Calculated properties

Calculations on orthorhombic HfVMn (space group Imma) (uniaxially strained by -2% along [001]) with PET-OMat-S (machine-learned potential) yield a volume of 15.1 Å³/atom.
With DFT-PBEsol, we obtain for tetragonal WMoO6 (space group P4mm) a volume of 13.9 Å³/atom.
With DFT-PBE, we obtain for rhombohedral TaWC2 (space group R-3m) (uniaxially strained by +1.6% along [1-100]) a volume of 10.8 Å³/atom.
With SevenNet-0 (machine-learned potential), we obtain for AlSn (space group Pm-3m) a volume of 22.8 Å³/atom.
Calculations on Mn3Sn (space group P63/mmc) (spins alternating (0001) planes) with LAK yield a volume of 18.3 Å³/atom.
In experiments on unstrained SrTiO3 (Pm-3m), the volume is 11.85 Å³/atom (diffraction). Calculations on cubic strontium titanate (uniaxially strained by +1% along [001]) with PET-OMat-S (machine-learned potential) yield a volume of 12.3 Å³/atom.
Calculations on orthorhombic FeCoNi (space group Imm2) (uniaxially strained by +1% along [100]) with DFT-PBEsol yield a volume of 10.7 Å³/atom.
Calculations on trigonal Ga2AlN3 (space group P3m1) (+2.4% equibiaxial strain in (10-10)) with PET-OMAD-S (machine-learned potential) yield a volume of 11.4 Å³/atom.
Calculations on hexagonal W2V5N7 (space group P-6m2) with DFT (r2SCAN) yield a volume of 9.1 Å³/atom.
In the lab, KNbO3 (P4mm) shows a volume of 12.98 Å³/atom (diffraction). With DFT-PBE, we obtain for cubic perovskite potassium niobate a volume of 13.0 Å³/atom.
Experiment gives HfGeO4 (I41/a) a volume of 10.34 Å³/atom (diffraction). Calculations on orthorhombic hafnium germanate (space group Cmmm) with SCAN yield a volume of 10.8 Å³/atom.
With GFN1-xTB (tight binding), we obtain for tetragonal In3Al2P5 (space group I-4m2) (-1% equibiaxial strain in (001)) a volume of 24.2 Å³/atom.
With DFT-PBEsol, we obtain for Sb4Se2STe3 (space group Cm) (+1.5% biaxial strain in the (010) plane) a volume of 28.7 Å³/atom.
Calculations on Ge4Si5C3 (space group P3m1) (at 4 GPa) with PBE+D3(BJ) yield a volume of 16.2 Å³/atom.
Calculations on monoclinic SnGe2N4 (space group P21/m) (-1% equibiaxial strain in (100)) with DFT (r2SCAN) yield a volume of 13.6 Å³/atom.
Calculations on monoclinic TiV2NbO8 (space group C2/m) with DFT-PBE yield a volume of 10.8 Å³/atom.